DFT results

At the hybrid DFT (HSE06) level, a free-standing 2D crystal of LiBiBr₄ (-0.5% in-plane biaxial strain) shows a calculated direct gap Eg,dir of 3.587 eV.

According to DFT (LDA), Na2ZnO2 (Ibam) has a calculated direct gap Eg,dir of 1.570 eV.

At the hybrid DFT (HSE06) level, wurtzite AlAs (P63mc) (+1.5% uniaxial strain along [1-100], other dimensions held) shows a calculated direct gap Eg,dir of 2.394 eV. In experiments on unstrained AlAs (F-43m), the smallest direct gap is 3.01 eV (300 K).

According to HSE06@PBE, HfO₂ (hafnium(IV) oxide) (P4₂/nmc) (+1.5% (001) biaxial strain) has a calculated direct gap Eg,dir of 6.375 eV. In the lab, unstrained HfO2 (monoclinic, P21/c) shows a smallest direct gap of 5.61 eV (powder, 300 K, diffuse reflectance).

At the DFT-PBE level, HfSiO₄ (hafnium(IV) silicate) (P2) (uniaxially strained by -1.5% along [010]) shows a calculated direct gap Eg,dir of 4.879 eV.

According to HSE06@PBE, InGa₃Al₂N₆ (R3) (-1.5% (0001) biaxial strain) has a calculated direct gap Eg,dir of 3.429 eV.

According to DFT-PBEsol, AgBF₄ (silver fluoborate) (Cmcm) (fixed NaBF₄ cell) has a calculated direct gap Eg,dir of 3.135 eV.

According to r2SCAN+rVV10, PbV2O6 (C2/m) (+1.5% biaxial strain in the (001) plane) has a calculated direct gap Eg,dir of 2.313 eV. When unstrained PbV2O6 (Pnma) is measured, the band gap is 2.6 eV.